Crystal	Symmetry	Case	Functional	Remark	Calculated smallest direct gap [eV]	lab value
ordered Hf0.25Zr0.75O2	I-42m	(001) biaxial strain, ε = -3.6%	RPBE	-	4.259	-
CuAu-ordered GaAs0.5P0.5	-	(001) biaxial strain, ε = +2%	rSCAN	-	1.218	GaAs0.5P0.5 (alloy, F-43m): smallest direct gap = 2.04 eV (polycrystal, 1e+17 carriers per cm³, 300 K, electroreflectance)
ordered Hf0.75Zr0.25O2	Amm2	-	DFT-LDA	-	4.427	-
NaYAsBr	R3m	at a pressure of 6 GPa	BLYP	-	2.197	-
WTeO6	Fm-3m	-	DFT (PBEsol)	doubtful	1.618	-
cassiterite (SnO2)	-	[100] axis strained uniaxially by -2%	HSE06@PBE	-	2.765	unstrained SnO2 (P42/mnm): band gap = 3.6 eV (bulk)
SiC	P-6m2	[1-100] axis strained uniaxially by -2%	HSE06 hybrid DFT	-	2.788	unstrained SiC (cubic, F-43m): smallest direct gap = 6.0 eV (300 K)
GeS	-	freestanding sheet, +1.2% in-plane biaxial strain	PBE0@PBE	-	3.265	-
ordered Sn0.125Si0.875	P-4m2	-	SCAN	-	0.554	-
elpasolite Cs2LiYCl6	Fm-3m	-	GLLB-SC	-	8.429	band gap = 7.5 eV (estimate from optical spectroscopy)
tetragonal HfO2	-	-	LAK	-	5.540	HfO2 (monoclinic, P21/c): smallest direct gap = 5.61 eV (powder, 300 K, diffuse reflectance)
HfSnS4	P-3m1	+1.2% biaxial strain in the (0001) plane	GW (G0W0@PBE)	-	2.614	-
Na6PBi	R-3m	(0001) biaxial strain, ε = +3.6%	HSE06 hybrid DFT	-	0.338	-
Mg2CdZn3O6	R3	[0001] axis strained uniaxially by +1.2%	HSE03	-	2.676	-
Mo2SSe3	P3m1	-	GFN1-xTB (tight binding)	doubtful: it relaxed to a cell whose proportions differ from the given one's by over 8%	0.922	-
Sc2BN3	P3m1	-	r2SCAN meta-GGA	-	2.401	-
GaSi2VO8	I-4m2	-	PBEsol0	-	3.479	-
YGa2N3	P3m1	-	GW (G0W0@PBE)	-	1.997	-
orthorhombic V2O5	Pmmn	under biaxial strain of +1% in the (100) plane, other dimensions fixed	DFT (PBEsol)	-	2.080	unstrained V2O5 (Pmmn): smallest direct gap = 2.3 eV (powder, diffuse reflectance)
InCu7O4	P2/m	under biaxial strain of +3% in the (100) plane, other dimensions fixed	PBE0	-	2.478	-
GaB4P5	Cm	[001], [010] shear strain component = +3.6%	DFT (PBE)	-	0.643	-
Cu3TeS3Cl	R3m	(0001) biaxial strain, ε = +3%	B3PW91	-	1.773	-
Cs2TlBiBr6	Fm-3m	-	HSE06@PBE	-	2.244	-
ScTaO4	Cmc21	-	revPBE	-	3.506	-
ordered PbZr0.5Ti0.5O3	Amm2	-	PBE0	doubtful: the step to a band edge, which was taken from another method's bands, may not hold here	4.269	-
ordered Sn0.2Si0.8C	I-4	-	DFT (PBEsol)	-	2.054	-
ordered In0.5Al0.5P	P-4m2	-	GW (G0W0@PBE)	-	2.476	In0.5Al0.5P (zincblende random alloy, F-43m): smallest direct gap = 2.6 eV (film, low-temperature optical absorption)
zinc blende CuCl	-	under biaxial strain of +1.5% in the (110) plane, other dimensions fixed	revPBE	-	0.560	unstrained CuCl (sphalerite, F-43m): band gap = 3.4 eV (4.2 K, direct)
Mg2SnSe6S	-	freestanding sheet	HSE06@PBE	-	2.435	-
InGaScAlO6	Cm	-	DFT (PBE)	-	2.141	-
AlB3N4	Imm2	-	GFN1-xTB (tight binding)	doubtful: it relaxed to a cell whose proportions differ from the given one's by over 8%	1.406	-
ScInAlN3	P3m1	(0001) biaxial strain, ε = +2%	HSE06 hybrid DFT	-	3.441	-